Simulation summary

ordered SrPt4Sb2.5P3.5 [No. 1] was studied in PET-OMat-S (machine-learned potential), where its mean atomic volume equals 20.6 A^3/atom.
Within PET-MAD-S 1.6 (machine-learned potential), Ag2BiSbSe4 [No. 74] is found to have a mean atomic volume of 24.4 A^3/atom.
Rb2NiAs2 [No. 63] was studied in PET-MAD-S 1.6 (machine-learned potential), where its mean atomic volume equals 28.9 A^3/atom.
Within DFT-LDA, Mg3CdTe4 [Pm-3m] is found to have a mean atomic volume of 26.1 A^3/atom.
In experiments on SrPo (Fm-3m), the volume is 39.23 Å³/atom (diffraction). SrPo [Fm-3m] was studied in r2SCAN+SOC, where its mean atomic volume equals 40.3 A^3/atom.
In the lab, RhBi2 (P21/c) shows a volume of 24.14 Å³/atom (diffraction). RhBi2 [No. 14] was studied in MACE-MPA-0 (machine-learned potential), where its mean atomic volume equals 25.4 A^3/atom.
ScIn2S4 [No. 12] was studied in r2SCAN+D3(BJ), where its mean atomic volume equals 24.0 A^3/atom.
PdAuCu2In4Sn8 [No. 12] was studied in r²SCAN, where its mean atomic volume equals 24.5 A^3/atom.
Within DFT-LDA, CsGaBiH [No. 156] is found to have a mean atomic volume of 27.8 A^3/atom.
Within r²SCAN, Ca4BiAsO [No. 63] is found to have a mean atomic volume of 24.8 A^3/atom.
Experimentally, ZnSe (F-43m) has a volume of 22.76 Å³/atom (diffraction). Within Stillinger-Weber (force field), zinc(II) selenide [No. 59] is found to have a mean atomic volume of 26.9 A^3/atom.
Ba3Sr3Mg3Zn2HgN3 [Pmmm] was studied in GGA-PBEsol, where its mean atomic volume equals 25.1 A^3/atom.